## Hf2NbB4N in P63/mmc
r2SCAN meta-GGA results
net spin moment: 0.00 μ_B/atom

## alpha-ZrNCl
r2SCAN+rVV10 results
net spin moment: 0.00 μ_B/atom

## alpha-CoV2O6
r2SCAN+U+rVV10 results
net spin moment: 0.00 μ_B/atom
observed: saturation moment per atom = 0.5 μB (powder, in a saturating field, 2 K, SQUID-VSM)

## MnAu2 in Pnma
r2SCAN meta-GGA results
net spin moment: 0.00 μ_B/atom
observed: MnAu2 (I4/mmm): saturation moment per atom = 1.16 μB (in a saturating field, field-induced ferromagnetic state, above 20 kOe)